Calculated properties

| compound | symmetry | method | remark | result | observed |
|---|---|---|---|---|---|
| ordered SrBr₁.₆Cl₀.₄ | P4/n | r2SCAN+rVV10 | - | frequency of the highest phonon mode 215 1/cm; first moment of the normalized phonon density of states 108 1/cm; Debye temperature Θ_D based on the mean phonon frequency ⟨ω⟩ 208 K; largest gap in the phonon spectrum 0 1/cm; E_ZPE 20.2 meV per atom; specific heat c_v at 298 K 0.317 J/g·K | - |
| ordered MgSiAs₀.₅P₁.₅ | C2 | DFT-r2SCAN | - | frequency of the highest phonon mode 507 1/cm; highest longitudinal-optic mode frequency at the Brillouin zone centre 507 1/cm; first moment of the normalized phonon density of states 279 1/cm; Debye temperature Θ_D based on the mean phonon frequency ⟨ω⟩ 535 K; largest gap in the phonon spectrum 25 1/cm; E_ZPE 51.9 meV per atom | - |
| KCu(CO₃)F | Pmc2₁ | DFT-r2SCAN | - | frequency of the highest phonon mode 1587 1/cm; highest longitudinal-optic mode frequency at the Brillouin zone centre 1587 1/cm; first moment of the normalized phonon density of states 448 1/cm; Debye temperature Θ_D based on the mean phonon frequency ⟨ω⟩ 860 K; largest gap in the phonon spectrum 277 1/cm; E_ZPE 83.4 meV per atom | - |
| KAl3(SO4)2(OH)6 | R-3m | DFT-r2SCAN | - | frequency of the highest phonon mode 3678 1/cm; highest longitudinal-optic mode frequency at the Brillouin zone centre 3678 1/cm; first moment of the normalized phonon density of states 785 1/cm; Debye temperature Θ_D based on the mean phonon frequency ⟨ω⟩ 1506 K; largest gap in the phonon spectrum 2361 1/cm; E_ZPE 146.0 meV per atom | - |
| CaTi2O4-type MgAl₂O₄ | - | DFT-r2SCAN | - | frequency of the highest phonon mode 873 1/cm; highest longitudinal-optic mode frequency at the Brillouin zone centre 873 1/cm; first moment of the normalized phonon density of states 460 1/cm; Debye temperature Θ_D based on the mean phonon frequency ⟨ω⟩ 883 K; largest gap in the phonon spectrum 0 1/cm; E_ZPE 85.6 meV per atom | MgAl2O4 (spinel, Fd-3m): Debye temperature 863 K (single crystal, 298 K, from elastic constants, Hill average from single-crystal elastic constants, ultrasonic pulse) |
| barium cobalt ruthenium oxide BaCoRuO₆ | P312 | r2SCAN+U | - | frequency of the highest phonon mode 725 1/cm; first moment of the normalized phonon density of states 373 1/cm; Debye temperature Θ_D based on the mean phonon frequency ⟨ω⟩ 716 K; largest gap in the phonon spectrum 68 1/cm; E_ZPE 69.4 meV per atom; specific heat c_v at 298 K 0.424 J/g·K | - |
| SO₃ | P2₁/c | r2SCAN+rVV10 | - | frequency of the highest phonon mode 1532 1/cm; highest longitudinal-optic mode frequency at the Brillouin zone centre 1532 1/cm; first moment of the normalized phonon density of states 551 1/cm; Debye temperature Θ_D based on the mean phonon frequency ⟨ω⟩ 1058 K; largest gap in the phonon spectrum 355 1/cm; E_ZPE 102.6 meV per atom | - |
| W(PO₄)F | C2/c | r2SCAN+U | - | frequency of the highest phonon mode 1213 1/cm; highest longitudinal-optic mode frequency at the Brillouin zone centre 1197 1/cm; first moment of the normalized phonon density of states 463 1/cm; Debye temperature Θ_D based on the mean phonon frequency ⟨ω⟩ 889 K; largest gap in the phonon spectrum 327 1/cm; E_ZPE 86.2 meV per atom | - |
| thallium strontium niobium oxide TlSr₂NbO₆ | P2₁/c | DFT-r2SCAN | - | frequency of the highest phonon mode 750 1/cm; first moment of the normalized phonon density of states 284 1/cm; Debye temperature Θ_D based on the mean phonon frequency ⟨ω⟩ 544 K; largest gap in the phonon spectrum 103 1/cm; E_ZPE 52.7 meV per atom; specific heat c_v at 298 K 0.365 J/g·K | - |
| Heusler Fe₂TiGe | - | DFT-r2SCAN | - | frequency of the highest phonon mode 390 1/cm; highest longitudinal-optic mode frequency at the Brillouin zone centre 384 1/cm; first moment of the normalized phonon density of states 251 1/cm; Debye temperature Θ_D based on the mean phonon frequency ⟨ω⟩ 482 K; largest gap in the phonon spectrum 0 1/cm; E_ZPE 46.7 meV per atom | - |
| copper magnesium oxide CuMg₄O₅ | I4/mmm | DFT-r2SCAN | has imaginary modes; may be too low, without LO-TO splitting | frequency of the highest phonon mode 658 1/cm | - |
| Pr(OH)₃ | P6₃/m | DFT-r2SCAN | - | frequency of the highest phonon mode 3805 1/cm; highest longitudinal-optic mode frequency at the Brillouin zone centre 3805 1/cm; first moment of the normalized phonon density of states 854 1/cm; Debye temperature Θ_D based on the mean phonon frequency ⟨ω⟩ 1639 K; largest gap in the phonon spectrum 3030 1/cm; E_ZPE 158.9 meV per atom | - |
| Ba3Sc2O6 | I4/mmm | DFT-r2SCAN | - | frequency of the highest phonon mode 680 1/cm; highest longitudinal-optic mode frequency at the Brillouin zone centre 680 1/cm; first moment of the normalized phonon density of states 267 1/cm; Debye temperature Θ_D based on the mean phonon frequency ⟨ω⟩ 512 K; largest gap in the phonon spectrum 0 1/cm; E_ZPE 49.7 meV per atom | - |
| scandium zinc nitride Sc₃ZnN | Pm3̄m | DFT-r2SCAN | has imaginary modes; may be too low, without LO-TO splitting | frequency of the highest phonon mode 534 1/cm | - |
| GeSb₂Te₄ | R3m | r2SCAN+rVV10 | - | frequency of the highest phonon mode 186 1/cm; first moment of the normalized phonon density of states 94 1/cm; Debye temperature Θ_D based on the mean phonon frequency ⟨ω⟩ 180 K; largest gap in the phonon spectrum 0 1/cm; E_ZPE 17.4 meV per atom; specific heat c_v at 298 K 0.207 J/g·K | GeSb2Te4 (trigonal layered septuple-layer structure with Ge/Sb site disorder, R-3m): Debye temperature 164 K (single crystal, calorimetric, low-temperature heat capacity fit) |
| rhombohedral LaAlO₃ | R3̄c | DFT-r2SCAN | - | frequency of the highest phonon mode 767 1/cm; first moment of the normalized phonon density of states 374 1/cm; Debye temperature Θ_D based on the mean phonon frequency ⟨ω⟩ 718 K; largest gap in the phonon spectrum 11 1/cm; E_ZPE 69.6 meV per atom; specific heat c_v at 298 K 0.436 J/g·K | - |